First-principles data

ZnO, -1% biaxial strain parallel to (0001) by DFT (PBEsol) -> elastic modulus C33 236.1 GPa, elastic modulus C44 33.38 GPa, energy difference ΔE with respect to the unstrained lattice 2.073 meV/atom, half-trace of the in-plane stress tensor (compression negative) -2.126 GPa, Voigt-Reuss-Hill Poisson ratio ν_VRH 0.384, polycrystalline longitudinal elastic wave velocity v_l 5.946 km/s; vs observed: unstrained ZnO (P63mc): longitudinal speed of sound = 6.33 km/s; unstrained ZnO (hexagonal (6mm), P63mc): C44 = 42.5 GPa (single crystal); unstrained ZnO (wurtzite, P63mc): C33 = 209.5 GPa (298 K), Poisson's ratio = 0.35 (single crystal, average computed from measured stiffnesses)
InGaN2 (space group R-3m), -1% biaxial strain in the (0001) plane by DFT (PBEsol) -> polycrystalline transverse sound velocity 3.667 km/s, Θ_D (elastic) 550.0 K
L10 PtZn (space group P4/mmm, #123) by r2SCAN meta-GGA -> basal-plane resistivity scaling figure of merit (ρ_0λ) 13.03 10⁻¹⁶ Ω m², ρλ product along [001] 8.063 10⁻¹⁶ Ω m²
NiAg (space group I4_1/amd, #141) by EAM (force field) -> K_0 127 GPa
Mo2TaWN2 (space group P4mm, #99) by r2SCAN meta-GGA -> D_calc 13.34 g/cm^3, mean nearest-neighbour distance 2.165 Å, lattice parameter along the a axis 3.058 Å, c-axis length 7.783 Å, average distance from the Mo site to its first coordination shell 2.153 Å
MoSiAs (space group P4/nmm, #129) by DFT (PBE) -> elastic modulus C33 271.2 GPa, elastic modulus C44 87.51 GPa, Voigt-Reuss-Hill Poisson ratio ν_VRH 0.278, polycrystalline longitudinal elastic wave velocity v_l 6.198 km/s, polycrystalline transverse sound velocity 3.439 km/s, Θ_D (elastic) 456.6 K
Nb2MoRu (space group P4/mmm, #123) by r2SCAN meta-GGA -> K_0 238 GPa
Ti2TaWN2 (space group P4mm, #99) by PET-OMat-S (machine-learned potential) -> cell volume per atom 12.5 Å³ per atom
AlN, pressure: 6 GPa by HSE06+D3(BJ) -> computed smallest direct gap 5.802 eV; vs observed: AlN (adamantine, P63mc) at ambient pressure: band gap = 6.2 eV (300 K)
rock-salt ZrC (space group Fm-3m, #225) by rev-vdW-DF2 -> cell volume per atom 12.9 Å³ per atom; vs observed: volume = 12.98 Å³/atom (298 K, diffraction)
AlB2-type NbB2, pressure: 4 GPa by LDA (VWN)+SOC -> N(E) within ~0.2 eV of E_F 0.337 states/eV per atom, mean Fermi velocity ⟨v_F⟩ 8.311 10⁵ m/s
diamond cubic Sn, +0.5% biaxial strain parallel to (001) by DFT (PBE) -> computed energy gap 0.00 eV; vs observed: unstrained Sn (α (gray tin), Fd-3m): band gap = 0.0 eV (zero-gap)
GeC (space group R-3m, #166), -1.2% biaxial strain parallel to (0001) by DFT (PBEsol) -> K_0 179 GPa
TiWAlC (space group P6_3mc, #186) by DFT-LDA -> N(E) within ~0.2 eV of E_F 0.411 states/eV per atom
Zr2VCN2 (space group I4mm) by PET-OMAD-S (machine-learned potential) -> arithmetic mean of the Voigt and Reuss shear moduli 140.3 GPa, isotropic Young's modulus in the Voigt–Reuss–Hill (VRH) scheme 351.9 GPa, elastic modulus C11 426.8 GPa, elastic modulus C12 185.4 GPa, elastic modulus C13 101.7 GPa, elastic modulus C33 513.5 GPa
Ba3Al3SiGe2H3 (space group R3, #146) by PET-OMAD-S (machine-learned potential) -> polycrystalline transverse sound velocity 2.833 km/s, Θ_D (elastic) 339.4 K